crystal  symmetry  system  method  remark  result  experimental value
hexagonal AgBaSb  P63/mmc, #194  -  r²SCAN+rVV10  -  theoretical widest gap near the Fermi level 0.258 eV; theoretical gap between filled and empty levels 0.258 eV  -
tetragonal lanthanum niobate  I41/a, #88  -  HISS  -  theoretical widest gap near the Fermi level 6.749 eV; theoretical gap between filled and empty levels 6.749 eV  LaNbO4 (monoclinic fergusonite, C2/c): band gap 4.35 eV (powder, UV-vis diffuse reflectance)
WMo3Se6Te2  Cm  -  N12  -  theoretical widest gap near the Fermi level 0.750 eV; theoretical gap between filled and empty levels 0.750 eV  -
orthorhombic ordered Hg0.6Zn0.4Se0.2Te0.8  Imm2, #44  neutral antisite Se on the Te sublattice (site 4 of 4), supercell size: 30 atoms  PBE0  -  theoretical widest gap near the Fermi level 0.930 eV; theoretical gap between filled and empty levels 0.930 eV  -
orthorhombic Al4O7Sn  Pmn21, #31  O-site Se (site 4 of 4), on 1 of 28 sublattice sites  AM05  -  theoretical widest gap near the Fermi level 3.394 eV; theoretical gap between filled and empty levels 3.394 eV  -
tetragonal GaPSe4  P-42c, #112  Se-site Cl, on 1 of 32 sublattice sites  N12  doubtful  theoretical widest gap near the Fermi level 0.720 eV  -
Sr2Mg2Sb3  P-1  neutral Mg vacancy (site 2 of 2), 28-atom cell  MS0  -  theoretical widest gap near the Fermi level 0.660 eV; theoretical gap between filled and empty levels 0.000 eV  -
monoclinic ordered BeHg0.5Zn1.5Te3  Cm, #8  neutral vacant Te site (site 1 of 6), supercell size: 36 atoms  HISS  -  theoretical widest gap near the Fermi level 2.271 eV; theoretical gap between filled and empty levels 2.271 eV  -